Computed values

Task: estimate the r2SCAN result for Sc4Nb2C5 [P-3m1].
Answer: bulk modulus 156 GPa

Q: What does r2SCAN give for Co2Ni3 [P4132]?
A: The bulk modulus is 212 GPa.

Task: estimate the r2SCAN+rVV10 result for Al2Ge5O13 [P-1].
Answer: bulk modulus 248 GPa

Task: estimate the r2SCAN+rVV10 result for Li6AcSb3 [R-3m].
Answer: bulk modulus 40 GPa

Task: estimate the r2SCAN+rVV10 result for AgBiS2 [Pnma].
Answer: bulk modulus 44 GPa

Task: estimate the r2SCAN result for Zn2GaAlAs2S2 [Pm].
Answer: bulk modulus 74 GPa

Q: What does r2SCAN give for Hf5Ta2W2C9 [P-3m1]?
A: The bulk modulus is 300 GPa.

Q: What does r2SCAN give for Rb2Au [P42/mnm]?
A: The bulk modulus is 7 GPa.

Task: estimate the r2SCAN+rVV10 result for Cu2BeSiS4 [I-4].
Answer: bulk modulus 97 GPa

Q: What does r2SCAN give for Y11Ta4TcO28 [P1]?
A: The bulk modulus is 161 GPa.

Q: What does r2SCAN+rVV10 give for CdSe [Pa-3]?
A: The bulk modulus is 53 GPa.
As measured, CdSe (P63mc) has a bulk modulus of 53.2 GPa (ultrasonics).

Task: estimate the r2SCAN+rVV10 result for CaC2S2O6F6 [R-3].
Answer: bulk modulus 9 GPa

Q: What does r2SCAN give for cubic Sm2O3?
A: The bulk modulus is 141 GPa.
Experiment gives Sm2O3 (Ia-3) a bulk modulus of 149 GPa (powder, equation of state).

Task: estimate the r2SCAN+U result for Cu2Mg22MnO28 [C2/m].
Answer: bulk modulus 150 GPa

Task: estimate the r2SCAN result for BaPbAl4O2(BO3)4 [P-1].
Answer: bulk modulus 50 GPa

Task: estimate the r2SCAN+U result for SrNiSi2O6 [C2/c].
Answer: bulk modulus 128 GPa